Computed values

At the PBE level, La$_2$Cl$_3$Br$_3$ [Pm] (remark: doubtful: it includes the strain energy of another functional's geometry) shows a formation energy of -2.27 eV/atom. At the rev-vdW-DF2 level, Ag$_2$HfMoF$_{12}$ [Cmmm] (remark: doubtful) shows a lattice constant b of 7.305 Å and a lattice constant c of 9.541 Å. At the rev-vdW-DF2 level, cubic TiH$_2$ shows a density of states within about 0.2 eV of the Fermi level of 0.584 states/eV per atom and a mean Fermi velocity of 1.935 10⁵ m/s. According to PET-MAD-S 1.6 (machine-learned potential), Hf$_3$P$_2$S$_3$ [P-62m] (-1.5% biaxial strain in the (0001) plane) has an energy relative to the unstrained cell of 10.28 meV/atom and a mean in-plane stress, positive in tension of -5.848 GPa. At the PET-MAD-S 1.6+D3(BJ) (machine-learned potential) level, MgZn$_3$O$_4$ [P-43m] (-1.5% uniaxial strain along [001]) shows a volume of 11.7 Å³/atom. According to r2SCAN, WP [P-6m2] (+2% uniaxial strain along [11-20]) has a calculated band gap of 0.00 eV. Measurements on unstrained WP (Pnma) find a band gap of 0 eV (a metal, no gap). At the AM05 level, PtPd$_2$NiGe$_4$ [Pm] (-4.5% biaxial strain in the (001) plane) shows a volume of 14.9 Å³/atom. According to PET-OMAD-S (machine-learned potential), tetragonal BaTiO$_3$ (+1.6% biaxial strain in the (100) plane) has a volume of 13.0 Å³/atom. In the lab, unstrained BaTiO3 (P4mm) shows a volume of 12.86 Å³/atom (diffraction). According to PBEsol, SnGe$_2$SiO$_8$ [P-1] (+2% biaxial strain in the (001) plane, other dimensions held) has an energy relative to the unstrained cell of 11.68 meV/atom and a mean in-plane stress, positive in tension of 9.166 GPa. At the PBE level, HfTiVN$_3$ [P-3m1] (P-3m1 order with 33% unlike pairs) (remark: doubtful: it includes the strain energy of another functional's geometry) shows an energy relative to the P3m1 order of -1.630 meV/atom. At the PBE level, WSbBr [P-6m2] shows a density of states within about 0.2 eV of the Fermi level of 0.760 states/eV per atom. At the LDA level, bcc Fe [Im-3m] shows a volume of 10.4 Å³/atom. Measurements on it find a volume of 11.64 Å³/atom (10 K, diffraction). At the SevenNet-l3i5 (machine-learned potential) level, SnS$_2$ [I-42d] (remark: doubtful: it relaxed to a cell whose proportions differ from the given one's by over 8%) shows a formation energy of -0.32 eV/atom. When SnS2 (P-3m1) is measured, the formation enthalpy is -153.5 kJ/mol, or -0.5303 eV/atom (298 K). According to PBEsol, WSiC$_2$ [P6$_3$mc] (-3% biaxial strain in the (11-20) plane) has a density of states within about 0.2 eV of the Fermi level of 0.445 states/eV per atom, an energy relative to the unstrained cell of 31.28 meV/atom and a mean in-plane stress, positive in tension of -14.38 GPa. At the GLLB-SC level, Sr$_2$CP$_2$Cl$_2$ [C2/m] (-3% biaxial strain in the (001) plane, other dimensions held) shows a hole mass (harmonic mean over directions) of 0.891 m_e. At the MACE-MPA-0 (machine-learned potential) level, Zn2SeTe [P2] (+1.2% biaxial strain in the (100) plane) shows an energy relative to the unstrained cell of 2.140 meV/atom and a mean in-plane stress, positive in tension of 1.176 GPa. At the MACE-MPA-0 (machine-learned potential) level, Li$_2$MnF$_6$ [P-3m1] (+1% biaxial strain in the (0001) plane) shows a volume of 11.1 Å³/atom. As measured, unstrained Li2MnF6 (P-3m1) has a volume of 10.44 Å³/atom (diffraction). At the PBE level, rock-salt LaAs [Fm-3m] (-1.5% biaxial strain in the (110) plane) shows an energy relative to the unstrained cell of 5.757 meV/atom and a mean in-plane stress, positive in tension of -2.015 GPa. At the PET-MAD-S 1.6 (machine-learned potential) level, WN [P6$_3$mc] (-2.4% biaxial strain in the (0001) plane) shows a lowest optical phonon at the zone centre (negative if imaginary) of 85.53 cm⁻¹. At the PBE level, InGaNAs [R3m] shows a formation energy of 0.22 eV/atom. At the r2SCAN level, bcc W (-4.5% biaxial strain in the (001) plane) shows a density of states within about 0.2 eV of the Fermi level of 0.457 states/eV per atom, a mean Fermi velocity of 8.793 10⁵ m/s, an energy relative to the unstrained cell of 134.5 meV/atom and a mean in-plane stress, positive in tension of -31.44 GPa. At the PBE level, ZrTaCu2 [P4mm] (at 6 GPa) shows a volume of 15.6 Å³/atom. According to r2SCAN, HfSiC2 [P63mc] (+1% biaxial strain in the (10-10) plane) has a volume of 13.3 Å³/atom. According to PBE, SnGeSeS$_3$ [P1] (-1.5% uniaxial strain along [001], other dimensions held) (remark: doubtful) has a hole mass (harmonic mean over directions) of 0.790 m_e. According to PBE0@PBE, HfGeZr$_2$O$_8$ [P-42m] has a calculated band gap of 6.57 eV. At the r2SCAN level, beta-Sn (at 3 GPa) shows a density of states within about 0.2 eV of the Fermi level of 0.417 states/eV per atom, a mean Fermi velocity of 13.86 10⁵ m/s, a Drude plasma energy (mean over directions) of 9.328 eV, a Drude plasma energy (in the basal plane) of 9.521 eV, a Drude plasma energy (along c) of 8.931 eV and a resistivity times mean free path, ρλ (mean over directions) of 8.446 10⁻¹⁶ Ω m². At the optB88-vdW level, columbite-type SnO$_2$ shows a volume of 12.6 Å³/atom. In experiments on SnO2 (P42/mnm), the volume is 11.91 Å³/atom (diffraction). According to PBE, CuGaS$_2$ [P3m1] (-1% biaxial strain in the (10-10) plane) (remark: doubtful: the average over energy may be far from the value at the Fermi level itself, and can even change the other way) has a density of states within about 0.2 eV of the Fermi level of 0.129 states/eV per atom. At the PBE level, GeSi$_3$O$_8$ [Cmmm] (-2.25% uniaxial strain along [010], other dimensions held) shows a hole mass (harmonic mean over directions) of 1.259 m_e and a uniaxial stress, positive in tension of -13.00 GPa. At the rigid-ion Morse (force field) level, MgZnO$_2$ [P3m1] shows an energy relative to the Pm structure of 0.19 meV/atom. At the PBEsol level, Al$_2$S$_3$ [Cc] (on the lattice of Ga2S3) shows a hole mass (harmonic mean over directions) of 1.414 m_e. According to PBEsol, ZnO [P63mc] has a density of 5.701 g/cm³, a mean distance to the nearest neighbour of 1.974 Å, a lattice constant a of 3.230 Å, a lattice constant c of 10.49 Å and a mean distance from the O site to its 4 nearest neighbours of 1.975 Å. In the lab, ZnO (zincite, P63mc) shows a density of 5.606 g/cm³.